Computed values

We ran PBE on Al3 Cu1(111) (Pm-3m) (4.5 Å thick film) (remark: doubtful: it includes the strain energy of another functional's geometry) and found that its surface formation energy is 0.78 J m-2.
When a Ge-for-P substitution (next to 1 Al and 3 Ga) in Al1 Ga2 P2 Sb1 (P3m1) (1 of 8 replaced) is calculated with PBEsol (remark: doubtful: it includes the strain energy of another functional's geometry), the energy of substitution is 0.98 eV.
When a (001) thin film of Co3 Pd2 (roughly 8 Å in thickness, a {210} face of the cubic parent, outermost palladium substituted with nickel) is calculated with PBEsol, the D(E) averaged from about 0.2 eV below to about 0.2 eV above E_F is 1.368 states/eV per atom, the near-E_F spin polarization is -76.89 % and the highest spin magnetic moment among all atomic sites is 1.869 μB.
We ran PET-OMat-S (machine-learned potential) on a neutral interstitial Li atom in Pb1 Se1 (I4/mmm) (in-plane strain: +1% biaxial, plane: (001), cell size: 32 atoms, μ_Se at the Se-rich limit) and found that its E_f is -0.73 eV.
When Al1 As3 Ga1 In2 P1 (Pmm2) is calculated with HSE06@PBE, the calculated energy gap is 0.91 eV.
We ran PBE+D3(BJ) on a 2D sheet of Mo1 Re1 S2 Se2 (Cm) (2L) (remark: doubtful) and found that its electron work function is 4.02 eV.
When a Se-for-Br substitution in Bi2 Br1 O4 Y1 (P4/mmm) (1 of 4 replaced) is calculated with PBE (remark: doubtful: it includes the strain energy of another functional's geometry), the energy of substitution is 2.30 eV.
We ran optB88-vdW on a Ta-for-vanadium substitution in C2 V1 Zr1 (R-3m) (1 of 7 replaced) and found that its D(E) averaged from about 0.4 eV below to about 0.4 eV above E_F is 0.417 states/eV per atom.
When the neutral Se vacancy (site 4 of 4) in a sheet of Mo3 Se8 Ta1 (cell size N_atoms = 36) is calculated with GFN1-xTB (tight binding), the D(E) averaged from about 0.4 eV below to about 0.4 eV above E_F is 0.432 states/eV per atom.
When a 2D sheet of Hf2 Se4 Te2 Zr1 (C2/m) (2L) is calculated with PBE+D3(BJ), the cleaving energy is 0.46 J m-2.
When a (10-10) film of GaN (about 11 Å thick, with In for the outermost Ga) is calculated with PBE, the ionization potential is 4.77 eV.
We ran r²SCAN on C2 Ge1 Pb3 (P3m1) and found that its unit cell dimension a is 3.956 Å and its lattice constant c is 10.12 Å.
When Ge1 Mg2 N4 Si1 (P2_1) is calculated with r2SCAN+D3(BJ)-ATM, the directional harmonic mean hole mass ⟨1/m_h*⟩⁻¹ is 1.614 m0.
We ran PBE+D3(BJ) on In(001) (Cmce) (5.1 Å thick film) and found that its electron work function is 4.01 eV. Experiment gives In (I4/mmm) a work function of 4.1 eV.
When body-centered cubic Ba is calculated with PBE, the V/N is 56.7 Å³ per atom. In the lab, it shows a volume of 62.50 Å³/atom (5 K, diffraction).
When the neutral As vacancy (next to 3 Al and 1 Ga) in Al2 As3 Ga1 (P3m1) (biaxially strained by +1% in the (0001) plane ({111} in cubic notation), cell of 54 atoms) is calculated with PBEsol (remark: doubtful), the M_tot per cell is 0.500 μB and the highest spin magnetic moment among all atomic sites is 0.029 μB.
When a (101) thin film of B1 Co2 (thickness t ≈ 8 Å) is calculated with optB88-vdW, the total magnetic moment per atom is 0.65 μB per atom.
We ran PBEsol on O2 V1(010) (Pnma) (7.6 Å thick film) and found that its surface formation energy is 0.54 J m-2.
When a (101) thin film of Hf1 O2 (about 9 Å thick, with sulfur in place of the outermost oxygen) is calculated with PBEsol, the ionization potential is 7.01 eV.
When Hf1 O4 Ti1(100) (C2/m) (15.0 Å thick film) is calculated with PBEsol, the surface formation energy is 1.27 J m-2.
When the neutral S vacancy (site 1 of 4) in Mo3 Nb1 S4 Se4 (Pm) (cell size N_atoms = 24) is calculated with r2SCAN+D3(BJ), the D(E) averaged from about 0.4 eV below to about 0.4 eV above E_F is 0.158 states/eV per atom.
When the (100) surface of PtRu2GaAl2 (Cmmm) (4.2 Å film) is calculated with PBEsol, the electron work function is 4.92 eV.
We ran GFN1-xTB (tight binding) on a P substitutional in a sheet of C (2.08% P-doped) and found that its calculated HOMO-LUMO gap is 0.000 eV.
We ran HSE06@PBE on the (11-20) surface of MgZnSe2 (P3m1) (8.2 Å film) and found that its calculated minimum vertical band gap is 3.384 eV.